First-principles data

## Sr3Ag3Zn2 (Cmcm, #63)
r2SCAN meta-GGA results
Bader volume averaged over Sr sites: 21.7 Å3
Bader volume averaged over Ag sites: 32.8 Å3
Bader volume averaged over Zn sites: 23.9 Å3

## Mn3In4Cl10 (I4/mmm, #139)
r2SCAN+U+rVV10 results
theoretical minimum direct band gap: 3.42 eV

## Ta3S2 (I4/mmm, #139)
r2SCAN+rVV10 results
ρλ along the worst axis: 72.6 ×10⁻¹⁶ Ω m²

## HfTiO4 (P1, #1)
r2SCAN meta-GGA results
B_0: 188 GPa
expt.: HfTiO4 (columbite-type (alpha-PbO2), disordered cations, Pbcn): bulk modulus 147 GPa (ceramic, 300 K, high-pressure x-ray diffraction)

## Rb3K3PuBr8 (R-3m)
HSE06 hybrid DFT results
theoretical minimum direct band gap: 1.31 eV

## Mg2Ag3Au4 (C2/m, #12)
r2SCAN meta-GGA results
density of states at the Fermi level: 0.24 per eV per atom

## TiSnAs (P4/nmm)
r2SCAN meta-GGA results
ε′(633 nm): 2.6
imaginary dielectric function ε_2(633 nm): 16

## CeNiSn3 (Cmmm)
r2SCAN meta-GGA results
NN Ni–Sn separation: 2.47 Å
NN Ce–Sn separation: 3.36 Å

## Hf3ZrMn8 (R3m)
r2SCAN meta-GGA results
Bader volume averaged over Hf sites: 15.8 Å3
Bader volume averaged over Zr sites: 15.3 Å3
Bader volume averaged over Mn sites: 16.1 Å3

## Rb6Be8O11 (P-1, #2)
r2SCAN meta-GGA results
electron effective mass m_n* (density of states): 0.51 m_e
300 K effective density of conduction-band states N_C: 9.2e+18 cm⁻³
gap to the next-higher conduction band: 1.53 eV
effective mass of holes: 10 m_e
density of states effective mass of holes: 10 m_e
valence band effective density of states N_v at 300 K: 8.5e+20 cm⁻³

## HfTi5C5 (C2/m, #12)
r2SCAN meta-GGA results
principal component of the electric field gradient at the hafnium site: -7.36 ×10²¹ V/m²
electric field gradient asymmetry η at the hafnium nucleus: 0.49
Hf NQCC (absolute value): 600 MHz
highest ν_NQR(Hf): 125 MHz

## NaBaUN3 (C2/c)
r2SCAN meta-GGA results
principal component of the electric field gradient at the sodium site: 1.01 ×10²¹ V/m²
electric field gradient asymmetry η at the sodium nucleus: 0.33
Na NQCC (absolute value): 2.53 MHz
highest ν_NQR(Na): 1.29 MHz
principal component of the electric field gradient at the barium site: 5.14 ×10²¹ V/m²
electric field gradient asymmetry η at the barium nucleus: 0.18

## AuScS2 (R3m)
r2SCAN shifted to the HSE06 gap results
zero-frequency electronic refractive index: 2.96
electronic dielectric constant: 8.79
optical constant n at 589 nm: 3.50
birefringence in the long-wavelength limit: 0.320
birefringence at 589 nm: 0.429
optical absorption edge at 1 μm⁻¹ (direct transitions only): 2.42 eV

## HfNb4Mo5 (P4/mmm)
r2SCAN meta-GGA results
ε′(633 nm): -4.5
imaginary dielectric function ε_2(633 nm): 19

## La3Ge2S8Cl (C2/c, #15)
r2SCAN meta-GGA results
Cl NQCC (absolute value): 10.3 MHz
highest ν_NQR(Cl): 5.16 MHz

## LiScOS (P2_1/c, #14)
r2SCAN meta-GGA results
electron effective mass along c: 1.4 m_e
electron m* (∥ b): 1.8 m_e
effective electron mass along a*: 5.9 m_e

## CaPt3O4 (Pm-3n, #223)
r2SCAN meta-GGA results
ħω_p: 1.73 eV
root mean square (RMS) electron velocity on the Fermi surface: 3.50 ×10⁵ m/s
figure of merit ρ_0λ: 62.8 ×10⁻¹⁶ Ω m²

## V6GaAl5 (Immm, #71)
r2SCAN meta-GGA results
average net Bader charge per V atom: 0.30 e
average net Bader charge per Ga atom: -1.18 e
average net Bader charge per Al atom: -0.13 e

## MgInGa14 (Amm2)
r2SCAN meta-GGA results
principal component of the electric field gradient at the magnesium site: 0.75 ×10²¹ V/m²
electric field gradient asymmetry η at the magnesium nucleus: 0.03
Mg NQCC (absolute value): 3.60 MHz
highest ν_NQR(Mg): 1.08 MHz
principal component of the electric field gradient at the indium site: 2.63 ×10²¹ V/m²
electric field gradient asymmetry η at the indium nucleus: 0.28

## Tb2B2C3 (Cmmm, #65)
r2SCAN meta-GGA results
average interband dielectric loss factor ε″ over the 800–2500 nm band: 20

## Na2TlAgBr6 (R3, #146)
HSE06 hybrid DFT results
theoretical band-gap energy: 1.34 eV

## SrPuNbO6 (P-31c)
HSE06 hybrid DFT results
theoretical minimum direct band gap: 3.20 eV

## BaSr4Tl5 (P4/mmm, #123)
r2SCAN meta-GGA results
V/N: 35.1 Å3/atom

## TiRh (Cmmm, #65)
r2SCAN meta-GGA results
density of states at the Fermi level: 0.96 per eV per atom

## TaICl3 (Immm, #71)
HSE06 hybrid DFT results
theoretical band-gap energy: 2.15 eV

## ZnHfN2 (P3m1)
r2SCAN+SOC results
hole-band spin splitting: 0.00 meV
SOC-induced conduction-band spin splitting: 27 meV

## Ru2FeGa (Fm-3m, #225)
r2SCAN meta-GGA results
B_0: 236 GPa

## B2 IrAl (Pm-3m, #221)
r2SCAN meta-GGA results
B_0: 252 GPa

## FeCoRhGa (F-43m, #216)
r2SCAN meta-GGA results
interband imaginary permittivity ε″ at 0.5 eV: 27
interband imaginary permittivity ε″ at 0.75 eV: 6.1
interband imaginary permittivity ε″ at 1 eV: 2.7
interband imaginary permittivity ε″ at 1.25 eV: 4.6
interband imaginary permittivity ε″ at 1.5 eV: 15
interband imaginary permittivity ε″ at 2 eV: 40

## Y2Rh2Sb (Immm)
r2SCAN meta-GGA results
V/N: 21.1 Å3/atom

## PrAlGe (I4_1md, #109)
r2SCAN meta-GGA results
remark: metallic, and in good metals electrons carry most of the heat
bulk-to-shear modulus ratio: 1.41
longitudinal elastic wave velocity (v_l): 5.18 km/s
shear sound velocity: 3.13 km/s
mean sound velocity v_m: 3.46 km/s
T_Debye: 364 K
minimum lattice thermal conductivity κ_min: 0.79 W/m·K

## LaGa2 (I41/amd)
r2SCAN meta-GGA results
principal component of the electric field gradient at the lanthanum site: -1.50 ×10²¹ V/m²
electric field gradient asymmetry η at the lanthanum nucleus: 0.00
La NQCC (absolute value): 7.46 MHz
highest ν_NQR(La): 1.60 MHz
principal component of the electric field gradient at the gallium site: 0.86 ×10²¹ V/m²
electric field gradient asymmetry η at the gallium nucleus: 0.87